{"formula": "MgS2TeZn2", "sg": "#44", "xc": "PBE", "remark": "without LO-TO splitting", "maximum zone-center phonon frequency (no LO-TO splitting) [cm⁻¹]": 332}
{"formula": "rock-salt OSr", "sg": "#225", "xc": "SevenNet-0+D3(BJ) (machine-learned potential)", "remark": "without LO-TO splitting", "maximum zone-center phonon frequency (no LO-TO splitting) [cm⁻¹]": 212, "measured": "highest zone-centre phonon = 227 cm⁻¹ (infrared dielectric response)"}
{"formula": "Cd2S2SeZn", "sg": "#119", "xc": "PET-OMat-S (machine-learned potential)", "remark": "without LO-TO splitting", "maximum zone-center phonon frequency (no LO-TO splitting) [cm⁻¹]": 281}
{"formula": "rutile-type ZrO2", "sg": "P42/mnm", "xc": "PBEsol", "remark": "without LO-TO splitting", "maximum zone-center phonon frequency (no LO-TO splitting) [cm⁻¹]": 769, "measured": "ZrO2 (monoclinic, P21/c): highest zone-centre phonon = 753 cm⁻¹ (powder, Raman spectroscopy)"}
{"formula": "rock-salt PbSe", "sg": "Fm-3m", "xc": "PBE", "remark": "without LO-TO splitting", "maximum zone-center phonon frequency (no LO-TO splitting) [cm⁻¹]": 32, "measured": "zone-centre TO phonon = 44 cm⁻¹ (300 K)"}
{"formula": "Co4Fe3Ni2Sn3", "sg": "#164", "xc": "PET-OMat-S (machine-learned potential)", "remark": "without LO-TO splitting", "maximum zone-center phonon frequency (no LO-TO splitting) [cm⁻¹]": 228}
{"formula": "cubic antiperovskite Ca3GeO", "sg": "#221", "xc": "PBEsol", "remark": "without LO-TO splitting", "maximum zone-center phonon frequency (no LO-TO splitting) [cm⁻¹]": 346}
{"formula": "GaInTe2", "sg": "#140", "xc": "PET-OMAD-S (machine-learned potential)", "remark": "without LO-TO splitting", "maximum zone-center phonon frequency (no LO-TO splitting) [cm⁻¹]": 212}